We ran DFT-HSE06 on V<sub>6</sub>MoRu (space group P4/mmm) (remark: doubtful: it includes the strain energy of another functional's geometry) and found that its heat of formation is -0.25 eV/atom. We ran DFT-PBEsol on Ta2WRu4Co (space group C2/m) and found that its heat of formation is -0.08 eV/atom. When SrCaZrVO<sub>6</sub> (space group F-43m) is calculated with DFT-PBEsol, the heat of formation is -3.05 eV/atom. When Hf6SnSi (space group Pm-3) is calculated with PET-OMAD-S (machine-learned potential), the heat of formation is -0.28 eV/atom. We ran DFT (LDA) on VS<sub>2</sub> (vanadium(IV) sulfide) (space group P6<sub>3</sub>mc) (remark: doubtful: it includes the strain energy of another functional's geometry) and found that its heat of formation is -1.05 eV/atom. When TaNiGe (space group P-62m) is calculated with DFT (LDA), the heat of formation is -0.43 eV/atom. We ran optB88-vdW on MoRu<sub>2</sub>Co (space group Pmm2) (remark: doubtful: it includes the strain energy of another functional's geometry) and found that its heat of formation is 0.00 eV/atom. When GeSSe (space group P2) is calculated with r2SCAN+D3(BJ), the heat of formation is -0.34 eV/atom. We ran DFT-PBEsol on KNaPuCl6 (space group Cm) and found that its heat of formation is -1.85 eV/atom. We ran SCAN on Ag<sub>2</sub>SiSe<sub>3</sub> (space group Cmc2<sub>1</sub>) and found that its heat of formation is -0.28 eV/atom. We ran vdW-DF-cx on AuCu<sub>2</sub>Sn<sub>4</sub> (space group C2/m) (remark: doubtful: it includes the strain energy of another functional's geometry) and found that its heat of formation is -0.03 eV/atom. When Mo<sub>2</sub>CrTiN<sub>4</sub> (space group P-3m1) is calculated with RPA@r2SCAN, the heat of formation is -0.73 eV/atom. When BaMg<sub>3</sub>O<sub>4</sub> (space group Cmmm) is calculated with r2SCAN+rVV10 (remark: doubtful: it includes the strain energy of another functional's geometry), the heat of formation is -2.61 eV/atom. We ran DFT-PBEsol on CoInAl<sub>2</sub> (space group Cmcm) and found that its heat of formation is -0.23 eV/atom. We ran DFT-PBEsol on AgCuAlInTe<sub>4</sub> (space group I-4) and found that its heat of formation is -0.25 eV/atom. When MnCu<sub>5</sub> (space group Cmmm) is calculated with PET-OMat-S (machine-learned potential), the heat of formation is 0.05 eV/atom. When AuAlO<sub>2</sub> (space group R3m) is calculated with DFT-PBEsol, the heat of formation is -1.36 eV/atom. We ran DFT-PBEsol on Ti<sub>2</sub>IrGe<sub>2</sub> (space group P4/mbm) and found that its heat of formation is -0.69 eV/atom. When HfTiGe (space group P4/nmm) is calculated with SCAN+rVV10, the heat of formation is -0.75 eV/atom. When ScTa<sub>2</sub>In<sub>4</sub> (space group I4/mmm) is calculated with PET-MAD-S 1.6 (machine-learned potential), the heat of formation is -0.11 eV/atom. When Sr<sub>3</sub>Hf<sub>2</sub>S<sub>7</sub> (space group I4/mmm) is calculated with LAK (remark: doubtful: it includes the strain energy of another functional's geometry), the heat of formation is -2.07 eV/atom. When BSiSbN<sub>4</sub> (space group R3) is calculated with MS2 (remark: doubtful: it includes the strain energy of another functional's geometry), the heat of formation is -0.31 eV/atom. When TiTaRu2Ga4 (space group P4mm) is calculated with PET-OMat-S (machine-learned potential), the heat of formation is -0.29 eV/atom. When zinc-blende ZnSe (space group F-43m) (started as zinc blende) is calculated with DFT-HSE06 (remark: doubtful: it includes the strain energy of another functional's geometry), the heat of formation is -0.87 eV/atom. In the lab, it shows a formation enthalpy of -0.881 eV per atom (give or take 0.022, at room temperature, by oxide-melt solution calorimetry). When CsTlCu2Cl4 (space group I222) is calculated with DFT-r2SCAN, the heat of formation is -1.14 eV/atom. We ran DFT-r2SCAN on Mg<sub>6</sub>Zr<sub>3</sub>Sc<sub>5</sub> (space group Amm2) (ordered, space group Amm2, 50% unlike pairs) and found that its heat of formation is -0.06 eV/atom. We ran rev-vdW-DF2 on HgSiS (space group P3m1) and found that its heat of formation is -0.12 eV/atom. We ran DFT-HSE06 on NbIr<sub>2</sub>Al (space group Fm-3m) and found that its heat of formation is -0.66 eV/atom. When Sc<sub>5</sub>Bi<sub>4</sub>Se (space group Immm) is calculated with DFT-r2SCAN, the heat of formation is -1.03 eV/atom. We ran rSCAN on PbSi<sub>5</sub>C<sub>3</sub>Ge<sub>3</sub> (space group P3m1) and found that its heat of formation is 0.27 eV/atom. We ran DFT-HSE06 on Ti<sub>5</sub>S<sub>2</sub>Se<sub>4</sub>Te<sub>4</sub> (space group P3m1) (remark: doubtful: it includes the strain energy of another functional's geometry) and found that its heat of formation is -1.12 eV/atom. When PuAl (space group P4/mmm) is calculated with DFT-r2SCAN, the heat of formation is -0.36 eV/atom.